Simulation summary

1. B2 ZnMn [Pm$\bar{3}$m]: r2SCAN meta-GGA (remark: not the ground state) D(E) averaged from about 0.2 eV below to about 0.2 eV above E$_F$ 0.469 states/eV per atom, Fermi-surface average of v$_F$ 6.428 10⁵ m/s, spin polarization around the Fermi energy -39.19 %, largest single-site spin moment (m$_{max}$) 3.777 μB; vs experimental value: Mn0.50Zn0.50 (alloy, β1, CsCl type, Pm-3m): ordered moment = 3.4 μB (for Mn, canted, total Mn moment, neutron diffraction)
2. Cr$_2$Bi$_2$BaO$_7$ [C2]: PBE+U a 9.450 Å, cell parameter along the b axis 6.010 Å, c 8.466 Å, β (conventional cell) 112.4 deg
3. Ga$_4$P$_2$AsSb [R3m]: MACE-MPA-0 (machine-learned potential) atomic volume 24 Å³/atom
4. ZrCuAgS$_3$ [Cmcm]: GGA-PBE formation energy from the elements -0.8 eV atom⁻¹
5. hexagonal BN, biaxial ε$_∥$ = -0.75%, (0001) plane: rev-vdW-DF2 energy difference ΔE with respect to the unstrained lattice 3.611 meV/atom, mean in-plane stress σ$_∥$ (positive = tensile) -8.429 GPa
6. MnCl$_2$ [C2/m], +3% shear deformation between [010] and [100]: r2SCAN meta-GGA magnetic moment 0.0 μ_B/atom
7. Ge, nanosheet: GGA-PBE D(E) averaged from about 0.2 eV below to about 0.2 eV above E$_F$ 0.150 states/eV per atom, average two-dimensional elastic modulus E$_{2D}$ 49.13 N/m
8. Ag$_3$InO$_2$ [Cmce], biaxial ε$_∥$ = -1%, (100) plane: PBE+D3(BJ) D(E) averaged from about 0.4 eV below to about 0.4 eV above E$_F$ 0.115 states/eV per atom
9. ordered AlAs$_{0.5}$Sb$_{0.5}$ [R3m], biaxial ε$_∥$ = +0.8%, (0001) plane: GGA-PBE out-of-plane strain normal to (0001) -0.393 %
10. ordered Al$_{0.5}$Ga$_{0.5}$As [P$\bar{4}$m2], biaxial ε$_∥$ = -1.6%, (001) plane: HSE06@PBE calculated minimum direct band gap 1.991 eV
11. TiMgO$_3$ [R$\bar{3}$c]: optB88-vdW hole effective mass (harmonic mean over directions) 0.661 m₀
12. MgZnO2 [P3m1], +2.4% uniaxial strain along [0001]: GGA-PBE softest optical mode frequency at q = 0 (negative if unstable) 126.6 cm-1, average high-frequency dielectric constant 3.777
13. K [Im-3m]: GGA-PBE atomic volume 74 Å³/atom; vs experimental value: volume = 71.77 Å³/atom (66 K, diffraction)
14. InCuRbCsCl$_6$ [F$\bar{4}$3m]: PET-MAD-S 1.6 (machine-learned potential) softest optical mode frequency at q = 0 (negative if unstable) 41.19 cm-1
15. SnSTe, sheet: DFT-LDA electron work function 5.5 eV
16. TiTa$_2$HfO$_8$ [Pm], at 8 GPa: rSCAN magnetic moment 0.1 μ_B/atom
17. ordered Al$_{0.5}$Ga$_{0.5}$N [P3m1]: rev-vdW-DF2 calculated minimum direct band gap 2.243 eV
18. fcc Ta: GGA-PBEsol (remark: doubtful: the cell is unstable against strain in DFT) elastic constant C$_{11}$ 107.3 GPa, elastic constant C$_{12}$ 251.3 GPa, elastic constant C$_{44}$ 51.76 GPa
19. AlScY$_2$O$_6$ [P$\bar{6}$m2], biaxial ε$_∥$ = -0.5%, (0001) plane: GGA-PBEsol energy difference ΔE with respect to the unstrained lattice 0.530 meV/atom, mean in-plane stress σ$_∥$ (positive = tensile) -1.350 GPa
20. ZnHgMgS$_3$ [P3m1], biaxial ε$_∥$ = -2.4%, (0001) plane: GGA-PBEsol calculated VBM–CBM gap 0.8 eV
21. HT-lithium cobalt oxide, under uniaxial strain of +4.5% in the [0001] direction: r2SCANh calculated VBM–CBM gap 3.3 eV
22. ZrGeO$_4$ [I$\bar{4}$m2], at 4 GPa: HSE06@PBE calculated minimum direct band gap 5.304 eV
23. Al$_2$In$_2$P$_3$Sb [Cmm2], ordered variant in Cmm2: DFT-LDA calculated VBM–CBM gap 0.3 eV
24. AlYLa$_2$O$_6$ [Pm]: GGA-PBE (remark: doubtful) hole effective mass (harmonic mean over directions) 2.529 m₀
25. PdNi2 [C2/c], -1.6% biaxial strain in the (010) plane: PET-OMat-S (machine-learned potential) energy difference ΔE with respect to the unstrained lattice 6.591 meV/atom, mean in-plane stress σ$_∥$ (positive = tensile) -5.293 GPa
26. B$_5$AsSb$_4$ [R3m]: PET-OMAD-S (machine-learned potential) (remark: without LO-TO splitting) highest-frequency Γ mode without LO–TO splitting 648 cm-1
27. MoPt2-type Ni$_2$V, biaxial ε$_∥$ = -1.5%, (100) plane: MEAM (force field) (remark: doubtful: it relaxed to a cell whose proportions differ from the given one's by over 8%) atomic volume 12 Å³/atom; vs experimental value: unstrained Ni2V (Immm): volume = 11.57 Å³/atom (diffraction)
28. Ti$_2$Hg$_3$MgSe$_8$ [C2]: PET-OMAD-S+D3(BJ) (machine-learned potential) atomic volume 25 Å³/atom
29. Ti$_2$PbSiO$_8$ [P3m1], at 4 GPa: GGA-PBEsol average electron effective mass 0.86 m₀
30. ordered AlAs$_{0.5}$P$_{0.5}$ [P$\bar{4}$m2]: r2SCAN meta-GGA bulk modulus 83 GPa
31. MoSeTe [R3m]: rev-vdW-DF2 calculated minimum direct band gap 1.280 eV
32. AlBe$_2$N$_2$Cl [P$\bar{6}$m2]: GGA-PBE static dielectric constant κ 21